Simulation summary

Calculations on AsIn₃Sb₂ (space group Cmc2₁) with PBEsol yield a formation energy of -0.1 eV per atom.
With PET-OMat-S (machine-learned potential), we obtain for TiCo (space group R-3m) a formation energy of -0.3 eV per atom. In the lab, TiCo (Pm-3m) shows a formation enthalpy of -0.428 eV/atom (298 K, direct synthesis calorimetry).
With PBE, we obtain for Ba3PbTi4O12 (space group I4mm) a formation energy of -2.9 eV per atom.
With r²SCAN, we obtain for Al₃As₂Ga₃Sb₄ (space group Cm) (remark: doubtful: it includes the strain energy of another functional's geometry) a formation energy of -0.3 eV per atom.
With SevenNet-0 (machine-learned potential), we obtain for Sn3HgSeTe3 (space group Amm2) a formation energy of -0.3 eV per atom.
Calculations on PdAuSn8 (space group C222) with PBEsol yield a formation energy of -0.2 eV per atom.
With PBEsol, we obtain for InN₇Sc₅Y (space group Cm) a formation energy of -1.7 eV per atom.
Calculations on BaCuNaO₂ (space group C2/c) with PBE yield a formation energy of -1.5 eV per atom.